Compound; Symmetry; Case; Functional; Remark; Result; expt.
Bi3Ge2SbTe8; -; two-dimensional (2D) nanosheet, under an in-plane biaxial strain of +3%; DFT-PBEsol; -; "strain energy E_s 12.39 meV per atom; average in-plane stress (tensile positive) 2.805 N/m"; -
2H-SnS2; P-3m1; -; hybrid DFT (HSE06); -; theoretical energy gap 1.93 eV; band gap = 2.25 eV (2H polytype, hexagonal layered, single crystal, 300 K, FTIR optical absorption)
HfCl4 (hafnium(IV) chloride); P2/c, No. 13; -3% uniaxial deformation along [001], cell otherwise fixed; optB88-vdW; -; electron band mass 2.24 m_0; -
InScSe3; P6_3/mmc, No. 194; -; DFT-PBEsol; without LO-TO splitting; top zone-centre optical mode 311 cm^-1; -
NiAs-type BiNi; -; -; DFT-PBEsol; -; theoretical energy gap 0.00 eV; band gap = 0 eV (B8_1, a metal, no gap)
BaSi2 (barium silicide); P6/mmm, No. 191; at 1 GPa; DFT-PBEsol; -; lowest ω_opt(Γ) (< 0 if imaginary) -81.03 cm^-1; -
In5GaAs6; P-4m2; on the lattice of In5GaSb6; PBE0; doubtful: the run may have ended in a false, metastable or unconverged electronic or spin state; theoretical energy gap 0.54 eV; -
ScIn2GaO6; R3; +2.4% biaxial strain in the (0001) plane; DFT-PBE; -; perpendicular strain ε_⊥ along the (0001) normal -2.063 %; -
F6InY; P4/mmm, No. 123; -0.75% equibiaxial strain in (110); PET-MAD-S 1.6 (machine-learned potential); -; V/N 19.0 A^3/atom; -
Al2NiTi; I4/mmm, No. 139; -; DFT (LDA); doubtful: it includes the strain energy of another functional's geometry; E_form -0.32 eV atom⁻¹; -
hexagonal cadmium(II) telluride; P6_3mc, No. 186; -; DFT-PBEsol; -; lowest ω_opt(Γ) (< 0 if imaginary) 27.50 cm^-1; -
Al7As6P; R3, No. 146; -; PET-MAD-S 1.6 (machine-learned potential); -; E_form -0.63 eV atom⁻¹; -
rutile TiO2; P42/mnm; +3% biaxial strain in the (110) plane; DFT-PBEsol; -; "strain energy E_s 32.56 meV per atom; average in-plane stress (tensile positive) 15.74 GPa"; -
AlW3; P2/m; -; r2SCAN+rVV10; -; "density of electronic states g(E) within roughly 0.2 eV on either side of the Fermi level 0.586 states/eV per atom; mean magnitude of the group velocity on the Fermi surface 4.237 10⁵ m/s"; -
MoSi2-type AlAu2; -; -; DFT (r2SCAN); without LO-TO splitting; top zone-centre optical mode 194 cm^-1; -
rocksalt barium monoselenide; Fm-3m, No. 225; +0.8% equibiaxial strain in (001); DFT-PBE; without LO-TO splitting; top zone-centre optical mode 104 cm^-1; unstrained BaSe (Fm-3m): highest zone-centre phonon = 100 cm⁻¹ (infrared reflection TO mode)